Calculated properties

Q: What does HISS give for RhSbSe (P213)?
A: The calculated bandgap is 1.50 eV.

Q: What does PBEsol give for Fe6In5Pb (Immm)?
A: The calculated bandgap is 0.00 eV.

Task: estimate the PBEsol result for Ga4HfW (F-43m).
Answer: calculated bandgap 0.00 eV

Q: What does r²SCAN give for GaLiSTe (Cc)?
A: The calculated bandgap is 2.59 eV.

Task: estimate the DD-r2SCANH result for Al2Mg2S3Te2 (P-3m1).
Answer: calculated bandgap 3.50 eV

Q: What does M05 give for Cu2I5Rb3 (Immm)?
A: The calculated bandgap is 4.28 eV.

Q: What does optB86b-vdW give for CdS5Zn4 (R3m)?
A: The calculated bandgap is 1.51 eV.
Experiment gives CdS5Zn4 (alloy, F-43m) a band gap of 3.25 eV (film, 190 nm, optical absorption).

Task: estimate the HSE06 result for B11 AuTi (sheared by +1.12% between the [110] and [001] axes).
Answer: calculated bandgap 0.00 eV

Task: estimate the MS0 result for AlGaN4Sc2 (C2/m).
Answer: calculated bandgap 1.71 eV

Q: What does HSE06 give for S2TeZn3 (I-4m2) ((001) biaxial strain, ε_∥ = +3.6%, ε_⊥ = 0)?
A: The calculated bandgap is 1.97 eV.

Task: estimate the GW (G₀W₀@r2SCAN) result for AlBeN2PSi (Cc).
Answer: calculated bandgap 2.66 eV

Q: What does N12-SX give for In3Al2N2P3 (R3m) (+1.2% uniaxial strain along [1-100])?
A: The calculated bandgap is 0.00 eV.

Q: What does HSE06 give for AuBr3Fr4 (Cmmm)?
A: The calculated bandgap is 3.61 eV.

Q: What does r2SCAN+SOC give for CoLuSi (P4/nmm)?
A: The calculated bandgap is 0.00 eV.

Task: estimate the HSE03 result for CaO6Sc2Zr (R3) (at a pressure of 5 GPa).
Answer: calculated bandgap 5.91 eV

Task: estimate the HSE06 result for PtTi2W (Fm-3m).
Answer: calculated bandgap 0.00 eV

Task: estimate the LC-ωPBE result for Ca2F2GeTe2 (P-4m2).
Answer: calculated bandgap 5.27 eV

Task: estimate the PBEsol result for InLa2N4Sc (P4/mmm) (constrained to the Y2ScInN4 lattice).
Answer: calculated bandgap 0.00 eV

Task: estimate the HSE06 result for HgSTe3Zn3 (R3m).
Answer: calculated bandgap 0.58 eV

Q: What does HSE06 give for Cd2GeN4Si (I-4)?
A: The calculated bandgap is 2.53 eV.

Q: What does PBEsol give for As2In6P3Sb (Cm)?
A: The calculated bandgap is 0.00 eV.

Q: What does r2SCAN-L give for LaPPd (P-6m2)?
A: The calculated bandgap is 0.00 eV.

Task: estimate the B1WC result for Cu2GeMgTe4 (I-42m) (+3% isotropic strain within the (001) plane).
Answer: calculated bandgap 0.78 eV

Task: estimate the r²SCAN result for Hg2MgSe4Zn (R3m) (under uniaxial strain of +0.8% in the [0001] direction).
Answer: calculated bandgap 0.43 eV

Task: estimate the B1WC result for NiRuSn2Ta2 (I-42d).
Answer: calculated bandgap 0.92 eV

Q: What does N12 give for CNRb (Pmmn)?
A: The calculated bandgap is 5.51 eV.

Task: estimate the DD-RSH-CAM result for InAl5Sb6 (C222).
Answer: calculated bandgap 1.64 eV

Task: estimate the HSE06 result for Pt2Sn (I4/mmm).
Answer: calculated bandgap 0.00 eV

Q: What does PBEsol+SOC give for Cu5In (P-62m)?
A: The calculated bandgap is 0.00 eV.

Q: What does HSE06 give for Ca3S5Se3Zn5 (P3m1)?
A: The calculated bandgap is 2.27 eV.

Task: estimate the PBEsol result for P2ScTi (I4_1/amd) (constrained to the ScHfP2 lattice).
Answer: calculated bandgap 0.00 eV

Q: What does HSE06 give for GeMnSc (P-62m)?
A: The calculated bandgap is 0.00 eV.